{"formula": "Rb₃PSe₄", "sg": "Pnma", "xc": "r2SCAN+rVV10", "theoretical direct band gap [eV]": 2.26}
{"formula": "Pb₂Bi₂O₂S₃", "sg": "C2/m", "xc": "HSE06", "theoretical direct band gap [eV]": 1.78}
{"formula": "PbCd₂Br₆", "sg": "R3̄m", "xc": "r2SCAN+rVV10", "theoretical direct band gap [eV]": 2.94}
{"formula": "ordered ZnIn₀.₇₅Al₁.₂₅Se₄", "sg": "P4̄", "xc": "HSE06", "theoretical direct band gap [eV]": 2.63}
{"formula": "K₈(O₂)(PO₄)₂", "sg": "C2/m", "xc": "HSE06", "theoretical direct band gap [eV]": 4.01}
{"formula": "cubic KTaO₃", "xc": "HSE06", "theoretical direct band gap [eV]": 4.23, "expt.": "smallest direct gap 4.35 eV (single crystal, spectroscopic ellipsometry)"}
{"formula": "monoclinic ZnWO₄", "xc": "r²SCAN", "theoretical direct band gap [eV]": 3.34}
{"formula": "SrBe3O4", "sg": "P-62c", "xc": "HSE06", "theoretical direct band gap [eV]": 5.75}
{"formula": "Ag2ZnSnS4", "sg": "I-4", "xc": "HSE06", "theoretical direct band gap [eV]": 1.64}
{"formula": "RbTl(IO₃)₂", "sg": "R3m", "xc": "HSE06", "theoretical direct band gap [eV]": 3.90}
{"formula": "K₂ZnI₄", "sg": "P2₁/m", "xc": "HSE06", "theoretical direct band gap [eV]": 4.19}
{"formula": "SrGaGeH", "sg": "P3m1", "xc": "r²SCAN", "theoretical direct band gap [eV]": 0.97}
{"formula": "TlBi₂CuSe₄", "sg": "R3m", "xc": "HSE06", "theoretical direct band gap [eV]": 0.67}
{"formula": "PbVO₃Cl", "sg": "P2₁/c", "xc": "HSE06", "theoretical direct band gap [eV]": 2.87, "expt.": "PbVO3Cl (Pnma): band gap 2.25 eV (powder, diffuse reflectance)"}
{"formula": "CsCl-type CsH", "sg": "Pm3̄m", "xc": "r²SCAN", "theoretical direct band gap [eV]": 3.18, "expt.": "CsH (Fm-3m): band gap 4.4 eV (at zero pressure)"}
{"formula": "SrSi₄O₉", "sg": "P6̄c2", "xc": "PBEsol", "theoretical direct band gap [eV]": 4.78}
{"formula": "BaLa₂O₂F₄", "sg": "I4/mmm", "xc": "r2SCAN+rVV10", "theoretical direct band gap [eV]": 4.96}
{"formula": "delafossite AgScO₂", "sg": "R3̄m", "xc": "HSE06", "theoretical direct band gap [eV]": 4.15}
{"formula": "ScAlAs₂", "sg": "P3m1", "xc": "HSE06+D3", "theoretical direct band gap [eV]": 1.87, "ρ_calc [g cm⁻³]": 4.32}
{"formula": "spinel ZnIn₂S₄", "xc": "HSE06", "theoretical direct band gap [eV]": 2.56, "expt.": "ZnIn2S4 (P63mc): band gap 2.46 eV (powder, diffuse reflectance)"}
{"formula": "Ba₂AlSbO₆", "sg": "Fm3̄m", "xc": "HSE06", "theoretical direct band gap [eV]": 3.23}
{"formula": "SrPbTeO₆", "sg": "P312", "xc": "HSE06", "theoretical direct band gap [eV]": 3.50}
{"formula": "Ta₂RuPdSn₂", "sg": "P4̄m2", "xc": "r²SCAN", "theoretical direct band gap [eV]": 1.06}
{"formula": "RbVB2O6", "sg": "Pmn21", "xc": "HSE06", "theoretical direct band gap [eV]": 3.97}